Sr6N3Cl2F (#164) was studied in HSE06 hybrid DFT, where its calculated VBM–CBM gap equals 2.79 eV.
Within r2SCAN meta-GGA, Ca2Zn5Si (Cmcm) is found to have a bulk modulus B_0 of 64 GPa.
Ir2Pt (#164) was studied in r2SCAN meta-GGA, where its formation energy per atom equals 0.05 eV/atom.
Within r2SCAN meta-GGA, the (130) surface of Y2NiIn2Sn4 (Cmmm) (no spin) is found to have a γ_surf of 0.85 J m-2.
Ag2HgGeTe2S2 (#5) was studied in HSE06 hybrid DFT, where its calculated VBM–CBM gap equals 1.12 eV.
Within RPBE, the (100) surface of CdZn2Se3 (Imm2) (remark: relaxed again to a volume 9% larger than its try's) is found to have a RPBE adsorption energy of H of 1.45 eV.
Zr6ON (#155) was studied in RPBE, where its RPBE adsorption energy of H equals -1.041 eV.
Within r2SCAN meta-GGA, Zr10N2H (#1) (without spin polarization) is found to have a density ρ of 6.40 g/cm³, a cohesion energy of 5.98 eV/atom and an electronic DOS g(E_F) of 0.562 per eV per atom.
Zn8Ge8Te7SeO48 (#149) was studied in r²SCANh, where its calculated VBM–CBM gap equals 3.74 eV.
Within HSE06 hybrid DFT, Na8Tl7Ni8(BF4)F44 (#1) is found to have a calculated VBM–CBM gap of 3.39 eV.
zinc orthostannate (#95) was studied in HSE06 hybrid DFT, where its calculated E_g (direct) equals 3.26 eV and its calculated band gap in the presence of spin-orbit coupling equals 3.26 eV.
Within RPA, on RPBE's structures, a Zr3Pd3Al2(10-10) slab (#193) is found to have a RPA adsorption energy of H of -0.56 eV, a CO adsorption energy (RPA) of -1.46 eV and a RPA adsorption energy of H relative to that of CO of 0.91 eV.
Y4BeI5 (#12) was studied in r2SCAN meta-GGA, where its net magnetization equals 0.00 μB per atom.
Zr4C3O (#65) was studied in r2SCAN meta-GGA, where its net magnetization equals 0.00 μB per atom.
HfTi3N4 (Cmmm) (rich: N) was studied in DFT-LDA, where its surface energy of the most stable facet and termination in the N-rich limit equals 1.57 J m-2 and its electron work function for the energetically most favorable surface orientation and termination in the nitrogen-rich limit equals 2.85 eV.
Cr11Si24Sb (#22) was studied in r²SCANh, where its largest site-resolved magnetic moment equals 0.68 Bohr magnetons and its magnetic polarization J equals 0.03 T.
Within r2SCAN meta-GGA, the (112) surface of Gd3Zn11 (Immm) is found to have a γ_surf of 1.32 J m-2.
Within HSEsol, BiSc15Mo8O48 (Fmm2) is found to have a V/N of 11.5 Å³/atom.
Interstitial Co in Hf12TiN7 (R-3) was studied in r2SCAN meta-GGA, where its Co–host binding energy for a single guest atom equals -1.48 eV, its change in cell volume induced by one extra cobalt atom equals 13.7 Å3 and its change in total magnetic moment of the cell on adding one Co atom equals 0.00 Bohr magnetons.
Within r2SCAN meta-GGA, Sc2Ni2Hg (#65) is found to have a bulk modulus B_0 of 101 GPa.
Within r2SCAN meta-GGA, AgSbTe (#62) is found to have a V/N of 33.3 Å³/atom.
Within derived from HSE06, and from the study of self-trapping (r²SCAN, with the carrier's self-interaction removed), with any spin-orbit correction, CuMg2InS4 (Pmn21) is found to have a calculated energy gap, corrected for any spin-orbit coupling, minus the depth of the self-trapped hole (STH) state measured from the VBM of 2.27 eV.
The (110) surface of Ag3BiTe4 (P2/m) was studied in r²SCAN+rVV10 (remark: perhaps lowered by a distortion), where its γ_surf equals 0.32 J m-2.
Within HSE06 hybrid DFT, strontium orthostannate (#138) is found to have a calculated E_g (direct) of 4.66 eV. Experiment gives Sr2SnO4 (Cmce) an optical gap of 4.6 eV (roughly, at an unstated temperature, by optical absorption).
Within DFT (PBEsol), TiSnSb (Fddd) is found to have a bulk modulus B_0 of 95 GPa.
Within r2SCAN meta-GGA, a Br_{i} center in Pd5B (#14) (remark: for that concentration alone, with the framework broken) is found to have a Br–host binding energy for a single guest atom of -2.68 eV.
Y36W5SeO72 (#2) was studied in r2SCAN meta-GGA, where its density ρ equals 5.80 g/cm³, its formation energy with respect to competing phases equals 1 meV/atom and its cohesion energy equals 7.03 eV/atom.
GaTi4N3 (#194) was studied in r2SCAN meta-GGA, where its surface energy of the most stable facet and termination in the N-rich limit equals 1.97 J m-2 and its electron work function for the energetically most favorable surface orientation and termination in the nitrogen-rich limit equals 3.36 eV.
Within r2SCAN meta-GGA, MnAlSiO5 (Pnnm) is found to have a formation energy per atom of -2.83 eV/atom.
an AgPSe(100) slab (#62) was studied in the study of adsorption in HSE06 (starting from r²SCAN's structures), where its O adsorption energy (HSE06) equals 0.78 eV, its S adsorption energy (HSE06) equals 0.59 eV and its HSE06 adsorption energy of O relative to that of S equals 0.19 eV.
Ti2Rh5Al (#55) (compare: mixture) was studied in RPBE, where its GGA-RPBE atomic volume equals 14.52 Å³/atom and its RPBE enthalpy of formation ΔH_f at 0 K equals -0.837 eV/atom.
Within r²SCAN+rVV10, PbNi7C32O32 (#1) is found to have a largest site-resolved magnetic moment of 0.13 Bohr magnetons, a magnetic polarization J of 0.00 T and an energy of the lowest non-ferromagnetic order relative to the ferromagnetic state of 30 meV per magnetic atom.